Calculations on ordered Sn$_{0.5}$Ge$_{0.25}$Si$_{0.25}$ (#115) ([001] axis strained uniaxially by +1%) with LDA yield a volume of 27 Å³/atom.
With r2SCAN+D4, we obtain for zinc-blende GaSb (F-43m) (at 2 GPa) a volume of 28 Å³/atom.
Calculations on nickeline (NiAs) (P63/mmc) (+1% biaxial strain in the (0001) plane) with LDA yield a volume of 14 Å³/atom. Experiment gives unstrained NiAs (P63/mmc) a volume of 14.07 Å³/atom (diffraction).
Calculations on Al$_5$RuTi$_2$ (#123) with r²SCAN yield a volume of 15 Å³/atom.
Calculations on hexagonal close-packed Mg with r²SCAN yield a volume of 22 Å³/atom. Experiment gives Mg (P63/mmc) a volume of 23.79 Å³/atom (diffraction).
Calculations on CsCdH3 (Pm-3m) with PW91 yield a volume of 16 Å³/atom.
Calculations on rock-salt LaTe (at 1.5 GPa) with PBE yield a volume of 33 Å³/atom. Measurements on LaTe (Fm-3m) at ambient pressure find a volume of 33.11 Å³/atom (diffraction).
With SevenNet-l3i5 (machine-learned potential), we obtain for T2-Al$_2$MgC$_2$ a volume of 12 Å³/atom. Experimentally, it has a volume of 11.49 Å³/atom (298 K, diffraction).
Calculations on B2NP (P-4m2) (-0.5% biaxial strain in the (001) plane) with PET-MAD-S 1.6+D3(BJ) (machine-learned potential) yield a volume of 8 Å³/atom.
Calculations on Zr (Fm-3m) with EAM (force field) yield a volume of 23 Å³/atom. Measurements on Zr (Im-3m) find a volume of 23.72 Å³/atom (diffraction).
Calculations on PtCoO2 (R-3m) (+4.5% biaxial strain in the (0001) plane) with CHGNet 0.3.0 (machine-learned potential) yield a volume of 11 Å³/atom.
With PBEsol, we obtain for ZnKP (#194) a volume of 24 Å³/atom. As measured, it has a volume of 24.48 Å³/atom (diffraction).
With LAK, we obtain for fluorite CaF$_2$ (at 4 GPa) a volume of 13 Å³/atom. In experiments on CaF2 (Fm-3m) at ambient pressure, the volume is 13.50 Å³/atom (100 K, diffraction).
Calculations on ZnS (#194) with r²SCAN yield a volume of 16 Å³/atom. When ZnS (10-layer polytype, P63mc) is measured, the volume is 19.76 Å³/atom (diffraction).
With EAM (force field), we obtain for NiMoWTi (#216) a volume of 15 Å³/atom.
Calculations on CsKF2 (P4/mmm) with PBE+D3(BJ) yield a volume of 24 Å³/atom.
Calculations on CuLaSb$_2$ (#129) with PBEsol yield a volume of 24 Å³/atom.
Calculations on TiSiC$_2$ (#160) with PBEsol yield a volume of 12 Å³/atom.
Calculations on wurtzite BP (at 4 GPa) with PBE+D3(BJ) yield a volume of 11 Å³/atom. When BP (F-43m) at ambient pressure is measured, the volume is 11.68 Å³/atom (diffraction).
With PBEsol, we obtain for fcc Ca a volume of 41 Å³/atom. In the lab, it shows a volume of 43.34 Å³/atom (diffraction).
Calculations on RbTlO2 (R-3m) with r²SCAN yield a volume of 17 Å³/atom.
With r²SCAN, we obtain for diamond cubic Sn (at 0.5 GPa) a volume of 35 Å³/atom. In experiments on Sn (Fd-3m) at ambient pressure, the volume is 34.19 Å³/atom (diffraction).
Calculations on rock-salt CaO (#225) (at 15 GPa) with rigid-ion Morse (force field) yield a volume of 12 Å³/atom. Experiment gives CaO (Fm-3m) at ambient pressure a volume of 13.97 Å³/atom (293 K, diffraction).
Calculations on InCuAg$_2$ (#187) with r²SCAN yield a volume of 18 Å³/atom.
With PET-MAD-S 1.6 (machine-learned potential), we obtain for Zn$_2$CaP$_2$ (#164) a volume of 19 Å³/atom. Experiment gives it a volume of 19.31 Å³/atom (diffraction).
With PET-OMat-S (machine-learned potential), we obtain for LiBeP (P4/nmm) a volume of 13 Å³/atom. In experiments on it, the volume is 13.15 Å³/atom (diffraction).
Calculations on L12 Rh$_3$Ta with r²SCAN yield a volume of 15 Å³/atom. In experiments on it, the volume is 14.38 Å³/atom (diffraction).
With PBE, we obtain for In$_2$Ni$_3$S$_2$ (#166) a volume of 17 Å³/atom.
Calculations on RuTi$_2$C (#194) with MACE-MPA-0 (machine-learned potential) yield a volume of 13 Å³/atom.
With PET-OMat-S (machine-learned potential), we obtain for Al$_2$InP$_2$As (#119) a volume of 23 Å³/atom.
Calculations on TaZr$_3$C$_4$ (#221) with PBEsol yield a volume of 12 Å³/atom.
Calculations on Pd$_2$CaGe$_2$ (#139) with MACE-MPA-0 (machine-learned potential) yield a volume of 19 Å³/atom.